DFT results

Task: estimate the GW (G0W0 from LDA) result for PbSiC2 in P-4m2.
Answer: computed bandgap 1.5 eV

As measured, Cs (Im-3m) has a volume of 110.45 Å³/atom (5 K, diffraction).
Task: estimate the MS2 result for bcc cesium.
Answer: V/N 120 Å^3/atom

Task: estimate the GGA-PBEsol result for NdIr₃B₂ in P6/mmm, hexagonal (uniaxial strain ε = +2.4% along [112̄0]).
Answer: V/N 13 Å^3/atom

Q: What does GGA-PBEsol give for Al₃PAs₂ in Cmc2₁, orthorhombic (uniaxial strain ε = -1.5% along [010])?
A: The lattice constant a is 11.93 Å, the length of lattice vector b is 6.747 Å, the c-axis length is 6.512 Å, the density is 3.317 g/cm3, the nearest-neighbor distance averaged over all atoms is 2.388 Å and the minimum first-shell distance around P is 2.359 Å.

Task: estimate the GGA-PBEsol result for Sn₅SiGe₆ in P3m1, trigonal (ε_biax = -1% in the (112̄0) plane).
Answer: lattice constant a 4.239 Å, c-axis length 20.63 Å, density 5.423 g/cm3, nearest-neighbor distance averaged over all atoms 2.520 Å, minimum first-shell distance around Sn 2.607 Å and longest Sn–neighbour distance in the first coordination sphere 2.801 Å

Task: estimate the Tersoff (force field) result for CSi₃ in P3m1, trigonal (+1% strain along [0001], no Poisson relaxation).
Answer: strain energy per atom 1.399 meV per atom and σ (uniaxial, tension positive) 3.074 GPa

Q: What does PET-MAD-S 1.6 (machine-learned potential) give for In₃PAsSb in Imm2, orthorhombic (ε_biax = -0.75% in the (100) plane)?
A: The V/N is 29 Å^3/atom.

Q: What does PBE+D3 give for Zn₃In₂Te₆ in P3m1, trigonal (remark: doubtful: it includes the strain energy of another functional's geometry)?
A: The heat of formation is -0.4 eV atom⁻¹.

Q: What does GGA-PBE give for TiV₂NbO₈ in C2/m, monoclinic (ε_biax = +0.8% in the (010) plane)?
A: The electronic density of states near the Fermi level (within about 0.4 eV) is 0.472 states/eV per atom, the spin polarization near E_F is 91.08 %, the largest single-site spin moment (m_max) is 1.350 Bohr magnetons, the strain energy per atom is 1.275 meV per atom and the half-trace of the in-plane stress tensor (compression negative) is 2.755 GPa.

Q: What does PBEsol+D3(BJ) give for antimony in Im3̄m, cubic (remark: doubtful: it includes the strain energy of another functional's geometry)?
A: The ΔE relative to Pm3̄m is 113.5 meV per atom.

Q: What does r²SCAN give for ordered Hf₀.₂₅Zr₀.₇₅S₂ in R3̄m, rhombohedral?
A: The computed smallest direct gap is 0.269 eV.

Measurements on WSe2 (P63/mmc) find a band gap of 1.2 eV (indirect).
Task: estimate the r2SCAN+rVV10 result for 2H-tungsten diselenide.
Answer: computed bandgap 1.1 eV

Q: What does MACE-MPA-0 (machine-learned potential) give for Hf3TiN4 in Cmmm (-2% biaxial strain in the (100) plane)?
A: The V/N is 11 Å^3/atom.

Task: estimate the GGA-PBEsol result for IGZO in R3m, rhombohedral (ε_biax = -2.4% in the (0001) plane).
Answer: V/N 11 Å^3/atom

Task: estimate the PET-OMAD-S (machine-learned potential) result for rock-salt SrSe in Fm-3m.
Answer: polycrystalline longitudinal elastic wave velocity v_l 4.046 km/s, transverse sound velocity v_t of the polycrystalline aggregate 2.398 km/s and elastic Debye temperature θ_D 255.2 K

Q: What does HSE06 give for LiNbS₃ in P4mm, tetragonal (remark: doubtful: so small a gap may close between the k-points)?
A: The computed bandgap is 0.1 eV.

Q: What does LDA give for tin(II) fluoride in Fm3̄m, cubic (at the lattice parameters of PbF₂)?
A: The lowest zone-center optical phonon frequency (negative if imaginary) is -60.05 cm-1, the direction-averaged optical dielectric constant is 3.853, the n_avg (long-wavelength limit, mean over directions) is 1.963 and the optical birefringence (extraordinary minus ordinary) is 0.000.

Q: What does r²SCAN give for rock-salt TiN in Fm-3m (+1% uniaxial strain along [111])?
A: The electronic density of states near the Fermi level (within about 0.2 eV) is 0.416 states/eV per atom and the average Fermi velocity is 7.174 10⁵ m/s.

Task: estimate the GGA-PBE result for V₃RuPd₂As₃ in Cm, monoclinic.
Answer: net magnetic moment μ 0.3 μB per atom

Q: What does PBE+D3(BJ) give for BiSbTe₃ in Cm, monoclinic (remark: doubtful)?
A: The electronic density of states near the Fermi level (within about 0.2 eV) is 0.047 states/eV per atom.

Q: What does GLLB-SC give for MoSSe in P6̄m2, hexagonal (ε_biax = +2% in the (0001) plane)?
A: The hole eff. mass (directional harmonic avg.) is 0.701 m0.

Task: estimate the PET-OMat-S (machine-learned potential) result for Au3Cu5Sn8 in Pm.
Answer: V/N 21 Å^3/atom

Measurements on unstrained Bi2O2Se (I4/mmm) find a volume of 18.49 Å³/atom (diffraction).
Q: What does GGA-PBEsol give for bismuth oxyselenide in I4/mmm, tetragonal (uniaxial strain ε = +4.5% along [001])?
A: The V/N is 19 Å^3/atom.

Task: estimate the EAM (force field) result for Fe₃Pt₂Ni₃ in Pmmm, orthorhombic (+1% biaxial (010) strain at constant perpendicular cell length).
Answer: strain energy per atom 2.665 meV per atom and half-trace of the in-plane stress tensor (compression negative) 3.562 GPa

Q: What does GGA-PBE give for NaAg₇O₄ in R3̄m, rhombohedral?
A: The hole eff. mass (directional harmonic avg.) is 0.619 m0.

Q: What does GGA-PBE give for Al₇P₂As₅ in R3m, rhombohedral (ε_biax = +0.5% in the (0001) plane)?
A: The lattice constant a is 4.028 Å, the c-axis length is 68.52 Å, the density is 3.236 g/cm3, the nearest-neighbor distance averaged over all atoms is 2.443 Å, the minimum first-shell distance around P is 2.388 Å and the longest P–neighbour distance in the first coordination sphere is 2.439 Å.

Task: estimate the HSE06 result for In₄GaBN₆ in Cm, monoclinic.
Answer: computed smallest direct gap 1.663 eV

Q: What does vdW-DF-cx give for La₂PbHfO₆ in R3̄, rhombohedral (at 8 GPa)?
A: The hole eff. mass (directional harmonic avg.) is 0.839 m0.

Task: estimate the LDA result for VMoCl₄ in P2/m, monoclinic (remark: doubtful: it includes the strain energy of another functional's geometry).
Answer: heat of formation -1.0 eV atom⁻¹

Task: estimate the GGA-PBE result for Mn₃FeGe₄ in R3, rhombohedral.
Answer: net magnetic moment μ 0.9 μB per atom

In the lab, Ni (Fm-3m) shows an ordered moment of 0.62 μB (for Ni, neutron scattering).
Task: estimate the LDA result for hcp Ni in P63/mmc.
Answer: electronic density of states near the Fermi level (within about 0.2 eV) 2.097 states/eV per atom, spin polarization near E_F -82.07 % and largest single-site spin moment (m_max) 0.618 Bohr magnetons

Task: estimate the r²SCAN result for AlCu in Pm3̄m, cubic (initial structure: CsCl type).
Answer: electronic density of states near the Fermi level (within about 0.2 eV) 0.290 states/eV per atom and average Fermi velocity 9.108 10⁵ m/s